Calculated properties

Within DFT-r2SCAN, LaPd2In (space group P63/mmc) (at 4 GPa) is found to have a volume of 21.2 Å³/atom. Experimentally, LaPd2In (P63/mmc) at ambient pressure has a volume of 21.84 Å³/atom (293 K, diffraction).
Within DFT-PBEsol, CsCl-type TiCo is found to have a volume of 12.7 Å³/atom.
Within PET-OMat-S (machine-learned potential), Ni3Si (space group Pm-3m) (+3.6% biaxial strain in the (111) plane) is found to have a volume of 11.2 Å³/atom.
Within DFT-PBEsol, As1 Au1 K2 (space group Cmcm, #63) (-2% equibiaxial strain in (001)) is found to have a volume of 28.2 Å³/atom.
Within DFT-PBEsol, Fe1 O2 Zn1 (space group P-6m2, #187) (remark: not the ground state) is found to have a volume of 11.4 Å³/atom.
Within GFN1-xTB (tight binding), B5 In1 N6 (space group Amm2, #38) (remark: doubtful: it relaxed to a cell whose proportions differ from the given one's by over 8%) is found to have a volume of 13.9 Å³/atom.
Within DFT-r2SCAN, Hg1 O3 Pb1 (space group R32, #155) is found to have a volume of 14.6 Å³/atom.
Within DFT (LDA), cubic CaSnO3 is found to have a volume of 12.8 Å³/atom. Measurements on it find a volume of 10.97 Å³/atom (diffraction).